Simulation summary

rock-salt AlN ((111) plane strained biaxially by +2%) was studied in GGA-PBEsol, where its volume equals 8.6 Å3/atom. As measured, unstrained AlN (P63mc) has a volume of 10.43 Å³/atom (diffraction).
Within MACE-MPA-0 (machine-learned potential), NaCl-type SnSe is found to have a polycrystalline P-wave velocity of 3.534 km/s, a transverse sound velocity vt of the polycrystalline aggregate of 1.831 km/s and a θD^el of 201.9 K. Experiment gives SnSe (Pnma) a transverse speed of sound of 1250 m/s, or 1.25 km/s (ultrasonic pulse echo). Experiment gives SnSe (orthorhombic, Pnma) a Debye temperature of 210 K (80 K). Experiment gives SnSe (α, Pnma) a longitudinal speed of sound of 2717 m/s.
Within SevenNet-l3i5 (machine-learned potential), Zn2GaAl3O8 [Cm] is found to have a bulk modulus B of 183 GPa.
Within GGA-PBE, CoCu [C2/m] (+1.12% [001]/[010] shear strain) is found to have a DOS within ~0.2 eV of EF of 0.982 states/eV per atom, an average Fermi velocity of 2.613 10⁵ m/s, a spin polarization P close to the Fermi level of -65.42 %, a largest single-site spin moment (m_max) of 1.596 Bohr magnetons, a strain energy of 0.318 meV per atom and a shearing stress of 0.775 GPa.